* ZnSnO$_2$ (Imma, orthorhombic): PBE+D3(BJ) crystallographic density D$_x$ 5.337 g/cm3, mean NN distance 2.076 Å, cell parameter a 5.509 Å, b 5.585 Å, lattice constant c 8.740 Å, mean distance between the zinc site and the 4 closest atoms 2.022 Å
* Sr$_2$FeTaO$_6$ (P4/mmm, tetragonal), -1.6% uniaxial strain along [100]: DFT-PBEsol (remark: doubtful) volume 12.2 Å^3/atom [measured: unstrained Sr2FeTaO6 (P21/c): volume = 12.57 Å³/atom (diffraction)]
* Cs$_4$GaVP$_4$ (I222, orthorhombic): DFT-PBE ΔH$_f$ -0.60 eV per atom
* VMo$_2$NbO$_8$ (Pmmm, orthorhombic), at 6 GPa: DFT-PBEsol (remark: doubtful) electronic density of states near the Fermi level (within about 0.4 eV) 0.544 states/eV per atom